* Ag4Hf3S8 [P4_332]: r²SCAN+rVV10 volume 20.9 Å³ per atom
* Al3SbTe3 [Pmn2_1]: r²SCAN+rVV10 volume 30.9 Å³ per atom
* Be2AsN3 [Cmc2_1]: r²SCAN volume 8.6 Å³ per atom
* Th2Ir2In [Cmmm]: r²SCAN volume 24.3 Å³ per atom
* Pb2LuTaO6 [R3]: r²SCAN+rVV10 volume 14.1 Å³ per atom
* Ti3C2Bi2 [P-3m1], no spin: r²SCAN+rVV10 volume 17.2 Å³ per atom
* FeAs2 [Pnnm]: r²SCAN volume 15.0 Å³ per atom [experiment: volume = 15.23 Å³/atom (diffraction)]
* Sr4Ta4O13(O2) [Cm]: r²SCAN+rVV10 volume 13.4 Å³ per atom
* Ag2HfI6 [Fdd2]: r²SCAN+rVV10 volume 36.2 Å³ per atom
* Bi6MoO9Cl6 [C2/m]: r²SCAN+D4 volume 17.9 Å³ per atom
* NiTa2O6 [P321]: r²SCANh volume 10.9 Å³ per atom [experiment: NiTa2O6 (P42/mnm): volume = 11.33 Å³/atom (diffraction)]
* Sn2GeS6 [P-31m]: r²SCAN+rVV10 volume 22.1 Å³ per atom
* YHf5Zr10O29Cl [P1]: r²SCAN volume 12.3 Å³ per atom
* Sr2LaTaO6 [P2_1/c]: r²SCAN volume 15.1 Å³ per atom
* MgCo8CdB8 [P2/c]: r²SCAN volume 9.0 Å³ per atom
* ZnAlCrSe4 [Imma]: r²SCAN volume 21.0 Å³ per atom